Computed values

Task: estimate the r2SCAN result for MgS₃ (Fdd2).
Answer: max. k_t² 0.3 %, maximum longitudinal piezoelectric strain coefficient 3.5 pC/N, largest e33 over all crystal orientations 0.13 C m⁻², highest e31,f of a substrate-clamped film 0.11 C m⁻², largest g33 over all crystal orientations 42.0 mV m/N and max. harvester FoM e31,f²/ε 0.1 GPa

Task: estimate the r2SCAN+rVV10 result for orthorhombic MgSiN₂ (Pna2₁).
Answer: bulk elastic modulus 188 GPa
Experimentally, MgSiN2 (Pna21) has a bulk modulus of 184 GPa (powder).

Task: estimate the r2SCAN+rVV10 result for BaSrHfZrO₆ (P4mm).
Answer: magnetization M 0.00 μB/atom

Task: estimate the r2SCAN, from the optical spectrum result for SrPdZn₂ (Cmcm).
Answer: plasma frequency ωp of the free electrons 4.75 eV

Q: What does r2SCAN give for MgClF (P4/nmm)?
A: The ΔHf is -2.83 eV per atom.

Q: What does r2SCAN give for K₂SnF₆ (P-3m1)?
A: The ΔHf is -2.99 eV per atom.

Q: What does r2SCAN+rVV10 give for La₂AlCl (I4₁/amd)?
A: The ρ is 4.89 g/cm3, the cohesive energy is 4.53 eV per atom and the D(EF) is 0.585 per eV per atom.

Q: What does PBEsol give for ThAlSi₂ (P-3m1)?
A: The temperature coefficient of the phonon-limited resistivity at 300 K is 0.39 % per K.

Task: estimate the HSE06 result for LiMnO4 (Cmcm).
Answer: computed E_gap 2.64 eV

Task: estimate the r2SCAN result for ZrSn₂S₆ (P2₁/m).
Answer: static dielectric constant 17.8

Task: estimate the PBEsol result for rock-salt TiN (Fm-3m).
Answer: mean atomic volume 9.3 A^3/atom
Experimentally, it has a volume of 9.49 Å³/atom (diffraction).

Q: What does r2SCAN give for C49 TiSi₂ (Cmcm)?
A: The magnetization M is 0.00 μB/atom.

Task: estimate the PBEsol result for CaMg2Pt2 (I4/mmm).
Answer: intrinsic resistivity at 300 K 8.3 μΩ·cm

Task: estimate the r2SCAN result for Cs₅Hg₆Sn₅F₂₉ (P2/m).
Answer: ρ 5.70 g/cm3, energy above the lowest-energy combination of other phases 18 meV/atom and cohesive energy 3.57 eV per atom

Q: What does a learned potential give for Ti2W4Tc (I4/mmm) (pair: Ti W)?
A: The lowest antisite-pair formation energy from a machine-learning interatomic potential is -0.14 eV and the energy above this structure of the most favorable alternative small-cell ordering from a machine-learned interatomic potential is -7 meV/atom.

Q: What does r2SCAN give for breithauptite (NiSb) (P6₃/mmc)?
A: The solar absorption efficiency of a flat surface is 37 %, the localised surface plasmon Q factor (−ε1/ε2) for 250 nm light is 0.48, the reflectance at 250 nm is 52 %, the luminous transmittance in daylight (10 nm film) is 33 %, the reflectance contrast between polarisations at 250 nm is 2 points and the intermediate-to-maximum principal plasma frequency ratio is 1.